First-principles data

1. wurtzite magnesium selenide [No. 186]: hybrid DFT (HSE06) calculated least direct gap 3.64 eV [experimental value: MgSe (zinc blende, F-43m): band gap = 4.05 eV (300 K)]
2. Al5Sb3Te3 [Pmm2]: hybrid DFT (HSE06) calculated least direct gap 1.57 eV
3. Cd<sub>3</sub>BeTe<sub>4</sub> [No. 121]: hybrid DFT (HSE06) calculated least direct gap 2.07 eV
4. K<sub>2</sub>B<sub>2</sub>S<sub>7</sub> [No. 15]: hybrid DFT (HSE06) calculated least direct gap 3.84 eV
5. PbMgO<sub>3</sub> [No. 148]: hybrid DFT (HSE06) calculated least direct gap 2.62 eV
6. ordered Na<sub>0.8</sub>Li<sub>0.2</sub>H [No. 71]: hybrid DFT (HSE06) calculated least direct gap 4.92 eV
7. Ge<sub>3</sub>As<sub>2</sub>Se<sub>6</sub> [No. 166]: hybrid DFT (HSE06) calculated least direct gap 0.53 eV, calculated band gap with spin-orbit coupling 0.47 eV
8. AgAlSeS [No. 9]: hybrid DFT (HSE06) calculated least direct gap 2.69 eV, calculated band gap with spin-orbit coupling 2.67 eV
9. CaAsP<sub>2</sub> [No. 2]: hybrid DFT (HSE06) calculated least direct gap 0.36 eV
10. CsGd<sub>2</sub>CuTe<sub>4</sub> [No. 12]: hybrid DFT (HSE06) calculated least direct gap 1.07 eV
11. rubidium pentafluoroantimonate (Rb<sub>2</sub>SbF<sub>5</sub>) [No. 63]: hybrid DFT (HSE06) calculated least direct gap 6.24 eV
12. CuIn3P2S2 [P-4m2]: hybrid DFT (HSE06) calculated least direct gap 1.06 eV
13. FeIrO4 [I41md]: hybrid DFT (HSE06) calculated least direct gap 0.71 eV
14. Cu2GaBO4 [I-4]: hybrid DFT (HSE06) calculated least direct gap 1.74 eV
15. La<sub>3</sub>InO<sub>6</sub> [No. 36]: hybrid DFT (HSE06) calculated least direct gap 4.47 eV, density 6.37 g/cm³, energy above competing phases 21 meV/atom
16. coesite (SiO2) [C2/c]: hybrid DFT (HSE06) calculated least direct gap 7.90 eV [experimental value: SiO2 (P42/mnm): optical gap = 8.75 eV (single crystal, 290 K, optical absorption threshold)]
17. marcasite-type RuP2 [Pnnm]: HSEsol calculated least direct gap 1.81 eV, calculated band gap with spin-orbit coupling 1.02 eV, density 6.43 g/cm³, energy above competing phases -91 meV/atom [experimental value: optical gap = 0.8 eV (298 K), density = 6.256 g/cm³ (loellingite, 298 K)]
18. Cu<sub>2</sub>Sc<sub>2</sub>O<sub>5</sub> [No. 33]: hybrid DFT (HSE06) calculated least direct gap 3.54 eV, density 4.88 g/cm³, energy above competing phases 16 meV/atom
19. In<sub>3</sub>CrO<sub>6</sub> [No. 206]: hybrid DFT (HSE06) calculated least direct gap 3.25 eV
20. GdV2O4 [I41/amd]: hybrid DFT (HSE06) calculated least direct gap 1.23 eV, calculated band gap with spin-orbit coupling 1.12 eV
21. ordered Hg<sub>0.2</sub>Cd<sub>0.8</sub>Te [No. 82]: hybrid DFT (HSE06) calculated least direct gap 1.24 eV [experimental value: Hg0.2Cd0.8Te (alloy, F-43m): band gap = 1.05 eV (300 K, optical transmission)]
22. lead(IV) sulfide (PbS<sub>2</sub>) [No. 164]: hybrid DFT (HSE06) calculated least direct gap 0.98 eV, calculated band gap with spin-orbit coupling 0.91 eV
23. NaC2H3N4·2H2O [P-1]: hybrid DFT (HSE06) calculated least direct gap 5.63 eV
24. Tl<sub>2</sub>SnAs<sub>2</sub>Se<sub>6</sub> [No. 147]: hybrid DFT (HSE06) calculated least direct gap 1.37 eV